Simulation summary

Q: What does DFT (r2SCAN) give for Gd₅Ni₃ (P1̄, no. 2)?
A: The magnetization M is 4.9 μ_B/atom.

Q: What does DFT-PBEsol give for RaSr2TeO6 (R3)?
A: The formation energy from the elements is -2.4 eV per atom.

Q: What does r2SCAN (Freysoldt) give for S in Al42Ga6N48?
A: The depth of the transition level between the +1 and −1 charge states is -0.168 eV and the correlation energy (U) is 0.445 eV.

Q: What does DFT-PBE give for the (100) facet of metallic rhodium (Rh) (Fm3̄m, no. 225)?
A: The work function φ is 5.1 eV.
In the lab, the (100) surface of Rh (Fm-3m) shows a work function of 5.3 eV (single crystal, (100) face, recommended value from a review of measurements).

Task: estimate the PBEsol against the same mixture result for Ni₂ZrSn (Fm3̄m, no. 225) (compare: mixture).
Answer: ΔE vs. competing-phase mixture (PBEsol) 46 meV/atom

Q: What does HSE (33% exact exchange) defect energies with mass action give for lithium-doped CuGaSe₂ with a dopant concentration of 10^18.5 cm⁻³, annealed at 350 °C after growth at 370 °C, an anion share of 1, a copper share of 0.76 and a hydrogen partial pressure of 10^−2 bar?
A: The log10 of the p-type carrier density in 1/cm³ is 17.80, the common logarithm of the compensating charge per cubic centimetre is 12.78 and the thermodynamic supersaturation is -0.404 eV.

Q: What does DFT (r2SCAN) give for DyPdSi (Pnma, no. 62) (remark: 4f moments left out)?
A: The magnetization M is 0.0 μ_B/atom.

Q: What does DFT (r2SCAN) give for RbAcMo₂O₈ (I4̄m2, no. 119)?
A: The magnetization M is 0.0 μ_B/atom.

Q: What does DFT-PBE give for SrRu₂Ge₂ (I4/mmm, no. 139)?
A: The volume per atom is 20 A^3/atom.

Task: estimate the DFT (r2SCAN) result for Ti₂W₃CuC₄ (P6̄m2, no. 187).
Answer: crystal density 11.32 g/cm3, cohesive energy Ec 7.12 eV per atom and total DOS at the Fermi energy 0.597 per eV per atom

Task: estimate the DFT (r2SCAN) result for rhombohedral BiAlO₃.
Answer: magnetization M 0.0 μ_B/atom

Task: estimate the r2SCAN+rVV10 result for RhTeCl (Pmmn, no. 59).
Answer: crystal density 6.33 g/cm3, decomposition energy ΔEd (compound minus competing phases) 56 meV/atom, cohesive energy Ec 3.86 eV per atom and total DOS at the Fermi energy 0.20 per eV per atom

Q: What does PBEsol give for BN: monolayer hexagonal BN with 1 C, 1 O and 1 H added, and 1 B and 2 N removed, structure 51d35b?
A: The E − E_start is -2.32 eV.

Q: What does optB86b-vdW give for ZrNbSe4 (P2/m)?
A: The magnetization M is 0.0 μ_B/atom.

Task: estimate the DFT-PBE result for a Ni₃Tl₂S₂(0001) slab (R3̄m, no. 166) (alternative slab cut, spin polarization off).
Answer: γ_surf 0.2 J/m²

Q: What does r2SCAN with independent particles and G0W0's gap give for C₁₁H₉O₁₀ (P3̄, no. 147) (gap: G0W0, wavelength: 589, thickness: 500)?
A: The polarization anisotropy of the absorption onset is 0.71 eV, the absorption coefficient at 589 nm is 0.00 per μm, the IPA optical dielectric constant is 2.08 and the Abbe number Vd is 91.7.

Q: What does DFT (r2SCAN) give for YZrNi₂ (Pmmn, no. 59)?
A: The magnetization M is 0.0 μ_B/atom.

Task: estimate the DFT-PBE result for a L12-ordered NiPt₃(111) slab.
Answer: γ_surf 1.6 J/m²

Task: estimate the DFT-PBE result for LaNi₂ (P6/mmm, no. 191).
Answer: crystal density 7.31 g/cm3, cohesive energy Ec 4.90 eV per atom and total DOS at the Fermi energy 1.30 per eV per atom

Task: estimate the PBEsol result for Si: silicon with 2 B added and 3 Si removed, structure 14d85e.
Answer: E − E_start 0.16 eV

Task: estimate the DFT (r2SCAN) result for ordered Ga₀.₄Al₀.₆ (P3̄m1, no. 164).
Answer: volume per atom 17 A^3/atom

Task: estimate the DFT (r2SCAN) result for Li4OsH6 (R-3c).
Answer: volume per atom 9 A^3/atom

Task: estimate the vdW-DF-cx result for Ba₂AuI₂ (P3̄m1, no. 164).
Answer: crystal density 5.46 g/cm3 and total DOS at the Fermi energy 0.651 per eV per atom

Task: estimate the DFT (r2SCAN) result for double perovskite Ba₂ZnUO₆.
Answer: formation energy from the elements -3.0 eV per atom